LDA predicts that trigonal elemental selenium (P3121) ((0001) biaxial strain, ε_∥ = +3%, ε_⊥ = 0) (remark: doubtful: it relaxed to a cell whose proportions differ from the given one's by over 8%) has a softest optical mode frequency at q = 0 (negative if unstable) of 123.4 cm⁻¹.
r2SCAN gives LaSO (Cmce) (remark: without LO-TO splitting) a top zone-centre optical mode of 503 cm⁻¹. In experiments on it, the highest zone-centre phonon is 498 cm⁻¹ (powder, Raman).